Crystal & Symmetry & Method & Result & measured \\
\hline
Sc3AlO6 & R3 & MACE-MPA-0 (machine-learned potential) & VRH shear modulus G 89.81 GPa; E$_{VRH}$ 230.6 GPa; second-order elastic constant C$_{11}$ 320.7 GPa; second-order elastic constant C$_{12}$ 142.5 GPa; second-order elastic constant C$_{13}$ 104.3 GPa; second-order elastic constant C$_{33}$ 270.1 GPa & - \\
GeZrO$_{4}$ & Cmmm, orthorhombic & MACE-MPA-0 (machine-learned potential) & VRH shear modulus G 96.34 GPa; E$_{VRH}$ 248.4 GPa; E − E(P$\bar{4}$m2) -138.5 meV/atom & - \\
zinc-blende InSb & F-43m & DFT-r2SCAN & VRH shear modulus G 22.59 GPa; E$_{VRH}$ 57.84 GPa; second-order elastic constant C$_{11}$ 64.09 GPa; second-order elastic constant C$_{12}$ 33.82 GPa; second-order elastic constant C$_{44}$ 29.54 GPa; Poisson's ratio (Voigt–Reuss–Hill average) 0.280 & shear modulus 22.1 GPa (isotropic average of measured elastic constants), Young's modulus 61.9 GPa (zincblende, isotropic polycrystal average), C11 67.2 GPa (single crystal, 298 K, adiabatic), C12 36.45 GPa (single crystal, 300 K), C44 30.27 GPa (zinc blende, 300 K), Poisson's ratio 0.27 (sphalerite) \\
LiCrAsCl & P3m1, trigonal & MACE-MPA-0 (machine-learned potential) & VRH shear modulus G 18.47 GPa; E$_{VRH}$ 48.11 GPa; second-order elastic constant C$_{11}$ 68.11 GPa; second-order elastic constant C$_{12}$ 31.94 GPa; second-order elastic constant C$_{13}$ 23.33 GPa; second-order elastic constant C$_{33}$ 72.35 GPa & - \\